| formula | symmetry | case | functional | remark | result | expt. |
|---|---|---|---|---|---|---|
| NbMoN2 | P-3m1 | - | PET-OMat-S (machine-learned potential) | - | C44 243.2 GPa | - |
| MgZrN2 | R-3m | - | DFT (PBEsol) | - | lowest optical-branch frequency at the BZ center (negative for an imaginary mode) 169.3 cm⁻¹; direction-averaged optical dielectric constant 8.819; orientationally averaged refractive index in the long-wavelength limit 2.970; signed birefringence (nε − nω) -0.461 | - |
| CaZn5O6 | P-4m2 | - | DFT (PBE) | - | electron band mass 0.20 m_e | - |
| Hf2ZrSe6 | P-3m1 | +1.6% (0001) biaxial strain, out-of-plane dimension fixed | r²SCAN+rVV10 | - | computed band-gap energy 0.53 eV | - |
| Zn3SeTe2 | C222 | - | HSE06@PBE | - | computed lowest direct bandgap 1.147 eV | - |
| Tl3PBr6 | Fm-3m | at p = 1.5 GPa | PBE0@PBE | - | computed lowest direct bandgap 1.305 eV | - |
| ZrTiSi4 | C2/m | (100) biaxial strain, ε = +1.6% | PET-MAD-S 1.6 (machine-learned potential) | - | V/N 15.8 A^3/atom | - |
| BaSrZrPbO6 | Pmmm | - | DFT (PBE) | - | density 6.695 g/cc; average nearest-neighbor distance ⟨dNN⟩ 2.277 Å; unit cell dimension a 4.264 Å; unit-cell parameter b 5.987 Å; unit-cell edge length c 6.018 Å; avg. NN distance at the Pb site (6 neighbors) 2.155 Å | - |
| MnFeNi2 | Pmmm | - | DFT (PBEsol) | - | largest Fe–ligand distance in the first coordination shell 2.479 Å | - |
| Ta2CS | Amm2 | +0.8% biaxial strain in the (001) plane | DFT (PBEsol) | - | largest C–ligand distance in the first coordination shell 2.299 Å; ε⊥ (normal to the (001) plane) -0.895 % | - |
| SnSi2Ge3 | C222 | (001) biaxial strain, ε = +2% | HSE06@PBE | - | computed band-gap energy 0.60 eV | - |
| HfSn3Se8 | Pm-3m | - | DFT (PBEsol) | - | V/N 24.9 A^3/atom | - |
| TaNbO5 | Pmn21 | [010] axis strained uniaxially by +1% | HSE06@PBE | - | computed band-gap energy 4.04 eV | - |
| cuprostibite (dicopper antimonide) | - | [110] axis strained uniaxially by -0.5% | vdW-DF2 | - | DOS within ~0.2 eV of EF 0.378 states/eV per atom | - |
| TaMoS4 | P-6m2 | +3% biaxial strain in the (0001) plane | PBE+D3(BJ) | - | V/N 19.0 A^3/atom | - |
| CaCuP | P63/mmc | +1% (0001) biaxial strain, out-of-plane dimension fixed | r2SCAN meta-GGA | - | strain-induced change in total energy 2.341 meV/atom; average in-plane stress (tensile positive) 2.303 GPa | - |
| titanium(IV) oxide | Fd-3m | - | DFT (PBEsol) | - | unit cell dimension a 8.344 Å; density 1.826 g/cc; average nearest-neighbor distance ⟨dNN⟩ 1.806 Å; shortest O nearest-neighbour distance 1.806 Å; largest O–ligand distance in the first coordination shell 1.806 Å | TiO2 (rutile, P42/mnm): density = 4.23 g/cm³ (natural mineral) |
| LiNi | Pm-3m | - | SevenNet-l3i5 (machine-learned potential) | - | formation energy from the elements 0.11 eV atom⁻¹ | - |
| Ti2ZrMoSi4 | Pm | [001] axis strained uniaxially by -2% | DFT (PBE) | - | strain-induced change in total energy 3.205 meV/atom | - |
| HgZnSe2 | P63mc | - | PET-MAD-S 1.6 (machine-learned potential) | - | lowest optical-branch frequency at the BZ center (negative for an imaginary mode) 22.41 cm⁻¹ | - |
| Al2Ir | I4/mcm | in the unit cell of Al2Cu | DFT (PBE) | - | computed band-gap energy 0.00 eV | - |
| barium ferroniobate | P4/mmm | - | r2SCAN meta-GGA | not the ground state | V/N 13.4 A^3/atom | - |
| HfVW2Si4 | Pmm2 | - | r2SCAN meta-GGA | - | computed band-gap energy 0.00 eV | - |
| Mg2SiO4 | P-3m1 | -1.5% biaxial strain in the (10-10) plane | PET-OMat-S+D3(BJ) (machine-learned potential) | without LO-TO splitting | highest-frequency Γ mode without LO–TO splitting 990 cm⁻¹ | unstrained Mg2SiO4 (Fd-3m): highest zone-centre phonon = 834 cm⁻¹ (Raman) |
| Zn2SSe | Ima2 | - | PBE+D3 | doubtful: it includes the strain energy of another functional's geometry | formation energy from the elements -0.78 eV atom⁻¹ | - |
| MnTiO3 | Imma | - | PBEsol+U | not the ground state; doubtful | harmonic mean of the directional hole effective masses 3.863 m_e | - |
| L12 trinickel silicide | - | at p = 5 GPa | revPBE | doubtful | DOS within ~0.2 eV of EF 0.479 states/eV per atom | - |
| SnSi9 | I-4 | - | PET-OMat-S (machine-learned potential) | - | polycrystalline shear modulus in the Voigt-Reuss-Hill approximation 53.59 GPa; VRH-averaged elastic modulus E 131.4 GPa; C11 141.6 GPa; C12 43.76 GPa; C13 53.28 GPa; C33 134.3 GPa | - |
| zirconium disulphide | P-3m1 | - | PBE+D3(BJ) | - | V/N 21.8 A^3/atom | - |
| In2Al4N5P | P3m1 | (0001) biaxial strain, ε = +0.5% | DFT (PBEsol) | - | V/N 13.5 A^3/atom | - |
| YInN2 | P4/nmm | in the unit cell of ScInN2 | DFT (PBE) | - | bulk modulus 260 GPa | - |
| Sn2SiGe3 | P3m1 | +2% (0001) biaxial strain, out-of-plane dimension fixed | r²SCAN+rVV10 | - | DOS within ~0.2 eV of EF 0.039 states/eV per atom | - |